First-principles data

[DFT (r2SCAN)] chalcopyrite MgSiAs2: volume per atom = 23.4 Å3/atom
[DFT (r2SCAN)] Nd3CuO6 (space group C2/m): volume per atom = 15.4 Å3/atom
[DFT (r2SCAN)] Nb6AlBi (space group P4/nmm): volume per atom = 19.5 Å3/atom
[r2SCAN+rVV10] BaLaBeO3F (space group C2/m): volume per atom = 14.0 Å3/atom
[DFT (r2SCAN)] Zn5Ga16Ge3As24 (space group P2): volume per atom = 22.6 Å3/atom
[r2SCAN+rVV10] CsZr6BCl14 (space group Cmce): volume per atom = 23.8 Å3/atom
[DFT (r2SCAN)] Li5Ho6CuO12 (space group P21/m): volume per atom = 12.3 Å3/atom
[DFT (r2SCAN)] ScAlGe3O9 (space group P-1): volume per atom = 9.8 Å3/atom
[DFT (r2SCAN)] Ag3As (space group Pmmn): volume per atom = 17.8 Å3/atom
[r2SCAN+D4] B3C26N3 (space group R3m): volume per atom = 8.8 Å3/atom
[r2SCAN+rVV10] Rb2CaSnO4 (space group Pnnm): volume per atom = 15.7 Å3/atom
[r2SCAN+rVV10] zinc-blende KCl: volume per atom = 42.2 Å3/atom; vs experimental value: KCl (Fm-3m): volume 31.08 Å³/atom (298 K, diffraction)
[DFT (r2SCAN)] KIrPtSiAs (space group Imm2): volume per atom = 21.6 Å3/atom
[DFT (r2SCAN)] TiSi15C16 (space group I-43m): volume per atom = 10.5 Å3/atom
[r2SCAN+U] KLiCu2Si4O10F2 (space group C2/m): volume per atom = 11.9 Å3/atom
[DFT (r2SCAN)] Ni2CoO6 (space group Pnnm): volume per atom = 8.5 Å3/atom
[DFT (r2SCAN)] Pd2RhSbTe2 (space group Pnma): volume per atom = 21.0 Å3/atom
[r2SCANh] SrMgGe (space group Pnma): volume per atom = 25.7 Å3/atom
[DFT (PBEsol)] LaWSbO6 (space group P21/c): volume per atom = 14.4 Å3/atom
[r2SCANh] CdGe52Te (space group F-43m): volume per atom = 23.2 Å3/atom
[DFT (r2SCAN)] Ca3Al2O6 (space group I4/mmm): volume per atom = 11.5 Å3/atom; vs experimental value: Ca3Al2O6 (Pm-3m): volume 13.43 Å³/atom (diffraction)
[DFT (r2SCAN)] RbLi5Nb6O12 (space group P-3): volume per atom = 11.3 Å3/atom
[hybrid DFT (HSE06)] Ca7La16Sn8GeO48 (space group R3): volume per atom = 14.3 Å3/atom
[hybrid DFT (HSE06)] LiGaAl2O2N2 (space group Pmc21): volume per atom = 10.5 Å3/atom